First-principles data

| Compound | Space group | Case | experiment | Functional | Remark | Result |
|---|---|---|---|---|---|---|
| BiTlCl6 | No. 12 | - | - | DD-RSH-CAM with spin-orbit coupling | - | theoretical E_gap 3.24 eV |
| InTl3Cl4 | No. 229 | - | - | r2SCAN+rVV10 | - | atomic volume 27.2 A^3/atom |
| PtEr2 | No. 62 | - | - | r2SCAN | 4f moments left out | magnetization M 0.00 μB per atom |
| Ga2NiSm | No. 65 | - | - | r2SCAN | - | formation energy from the elements -0.70 eV atom⁻¹ |
| SiC: 4H-SiC with 1 O added, and 2 C and 1 Si removed, in charge state +2, structure 9eb06c | - | - | - | Our DFT code (PBEsol) | - | E_rel (start = 0) -3.05 eV |
| AlSi34BC34N2 | P3m1 | Sc on Si's site | - | the study of a defect (r2SCAN, against HSE06's band edges, with one trapped carrier's self-interaction removed) | - | defect formation energy at mid-gap under the most favorable growth conditions 2.59 eV; acceptor PL peak energy 2.03 eV; defect capture barrier E_b (classical) 2.94 eV |
| CsCl-type LiPd | Pm-3m | - | volume 13.31 Å³/atom (diffraction) | r2SCAN+rVV10 | - | atomic volume 12.8 A^3/atom |
| Ir5Gd | No. 191 | - | - | r2SCAN | - | ρ_calc 17.91 g cm⁻³; ΔE vs. competing phases 125 meV per atom; cohesive energy per atom 6.90 eV atom⁻¹; D(E_F) 1.22 per eV per atom |
| Pt3Th2Ba | No. 63 | - | - | PBE | - | theoretical E_gap 0.00 eV |
| Al2SrTe4 | No. 97 | - | - | r2SCAN+rVV10 | - | theoretical E_gap 1.85 eV |
| Y2MgGa2 | P4/mbm | (100) surface | - | PBE | - | γ_surf 1.20 J/m^2 |
| Ba2As | No. 164 | (0001) face | - | PBE | - | γ_surf 0.19 J/m^2 |
| AlCa3N3 | No. 62 | - | - | r2SCAN | - | atomic volume 14.2 A^3/atom |
| H3CO–Si(O)(O)–O–Si–OH dimers at +0.5% strain | - | - | - | VASP (PBE, half hole) | - | core-level shift (CLS) of O 1s 1.35 eV; Si 2p core-level shift of the left atom 3.86 eV; Si(2p) core-electron binding energy shift at the right atom 1.84 eV |
| Zn4SiTe6 | No. 113 | - | - | r2SCAN+rVV10 | - | ρ_calc 5.47 g cm⁻³; ΔE vs. competing phases 11 meV per atom; cohesive energy per atom 2.82 eV atom⁻¹ |
| Si, doped with 10^19.3 cm⁻³ Ga, grown at 1200 °C | - | - | - | VASP (PBEsol with hybrid band edges) | - | log₁₀ of the free-hole density n_h in cm⁻³ 19.30; log10 of the number of compensating elementary charges per cm³ 14.18; μ − μ_sat -0.372 eV |
| Ac2AgAu | Fm-3m | (110) surface | - | PBE | - | γ_surf 0.66 J/m^2 |
| ordered Cs0.25K0.75S | No. 164 | - | - | r2SCAN+rVV10 | - | theoretical E_gap 1.75 eV |
| ZrCu5Sb | P4/nmm | - | - | r2SCAN | - | ρ_calc 8.56 g cm⁻³; ΔE vs. competing phases 67 meV per atom; cohesive energy per atom 4.12 eV atom⁻¹; D(E_F) 0.36 per eV per atom |
| ThCr2Si2-type Pd2BaAs2 | - | (112) face | - | r2SCAN | - | work function Φ 3.53 eV |
| LaThNi2Cu2 | Imm2 | - | - | r2SCAN | - | formation energy from the elements -0.25 eV atom⁻¹ |
| holmium oxyfluoride (HoOF) | No. 166 | - | HoOF (phase not stated): density 8.4 g/cm³ | r2SCAN | - | ρ_calc 8.62 g cm⁻³; ΔE vs. competing phases -27 meV per atom |
| GaAs with 40% GaP, doped with 10^17.9 cm⁻³ Be, grown at 600 °C with anion share 0.7 | - | - | - | HSE (33% exact exchange) defect energies in mass action | - | log₁₀ of the free-hole density n_h in cm⁻³ 17.83; log10 of the number of compensating elementary charges per cm³ 13.52 |
| Zr2Ni2SnSb | P-4m2 | (101) surface | - | r2SCAN | on the Zr side of (101), nearest to Ni and Zr | r2SCAN energy of CH4 fragments coadsorbed on neighboring sites -1.02 eV |
| Pt3Pb2 | P-3m1 | - | - | r2SCAN+rVV10 | - | atomic volume 20.8 A^3/atom |
| 6 nm film of Ga24In12N36 doped with barium | - | - | - | HSE06 with charge correction, with the valence edge from PBE+U shifted to HSE06 | - | E_t − E_v 1.072 eV |
| BaNa2Te2 | No. 164 | (01-11) face | - | r2SCAN+rVV10 | - | γ_surf 0.33 J/m^2 |
| lead monobromide (PbBr) | No. 139 | (105) face | - | r2SCAN+rVV10 | - | work function Φ 4.13 eV |
| 10^20.6 cm⁻³ Nb-doped WS2 from growth at 1100 °C and anion share 0.8 | - | - | - | HSE06 defect energies in mass action | - | log₁₀ of the free-hole density n_h in cm⁻³ 20.60; μ − μ_sat -0.0411 eV |
| SnPd2Ba2 | No. 15 | compare: structure | - | LDA | - | V_LDA 25.72 A^3/atom; E_f (LDA) -0.705 eV atom⁻¹ |
| w-indium(III) nitride | - | - | band gap 0.7 eV (wurtzite, 298 K, approximate) | HSE06 | - | theoretical smallest direct band-gap energy E_g,dir 0.71 eV |
| calcium tetraborate (CaB4O7) | No. 31 | - | - | r2SCAN | - | atomic volume 8.1 A^3/atom |